CaIn₂TiO₆ (space group R3) by DFT-PBEsol -> calculated widest gap near the Fermi level 2.725 eV, calculated gap between filled and empty levels 2.725 eV
ScBr2I (space group C2/m), Zr substituting for Sc, 1 in 8 by TM -> calculated widest gap near the Fermi level 2.035 eV, calculated gap between filled and empty levels 0.434 eV
MgZn₂S₃ (space group Pmn2₁), substitutional antimony impurity at the sulfur site (Sb_S) (next to 1 Mg and 3 Zn), 1 in 12 by DFT-PBEsol -> calculated widest gap near the Fermi level 1.091 eV, calculated gap between filled and empty levels 0.000 eV
InGa₃Al₃N₇ (space group R3m), neutral gallium-on-aluminum antisite (Ga_Al) (site 3 of 3), 42-atom cell by DFT-HSE06 -> calculated widest gap near the Fermi level 2.268 eV, calculated gap between filled and empty levels 2.268 eV
In₇GaSe₆S₂ (space group P3m1), neutral sulfur self-interstitial (Sᵢ), 48-atom cell by GW (G0W0@PBEsol) -> calculated widest gap near the Fermi level 1.297 eV, calculated gap between filled and empty levels 1.297 eV
HfSnS₄ (space group C2/m) by r²SCAN+D3(BJ) -> calculated widest gap near the Fermi level 0.528 eV, calculated gap between filled and empty levels 0.528 eV
CsRb₂Ag₃As₂ (space group R3̄m), neutral rubidium-on-cesium antisite (Rb_Cs), 32-atom cell by DFT-HSE06 -> calculated widest gap near the Fermi level 1.897 eV, calculated gap between filled and empty levels 1.897 eV
GaAlSe₃, two-dimensional structure by DFT-r2SCAN -> calculated widest gap near the Fermi level 2.524 eV, calculated gap between filled and empty levels 2.524 eV
Ba₂BiNbO₆ (space group C2/c) by DD-RSH-CAM -> calculated widest gap near the Fermi level 3.931 eV, calculated gap between filled and empty levels 3.931 eV; vs experimental value: Ba2BiNbO6 (double perovskite, R-3): band gap 2.8 eV (film, 300 K, UV-vis-NIR absorption)
AgGaTe₂ (space group I4̄2d) by r²SCAN+SOC -> calculated widest gap near the Fermi level 0.570 eV, calculated gap between filled and empty levels 0.570 eV; vs experimental value: band gap 1.35 eV (chalcopyrite)
α-Ge₃N₄, substitutional boron impurity at the germanium site (B_Ge) (site 2 of 2), 1 in 12 by DFT-PBEsol -> calculated widest gap near the Fermi level 2.428 eV, calculated gap between filled and empty levels 0.000 eV
B20 RuSi by r²SCANh -> calculated widest gap near the Fermi level 0.865 eV, calculated gap between filled and empty levels 0.865 eV; vs experimental value: band gap 0.31 eV (activated resistivity)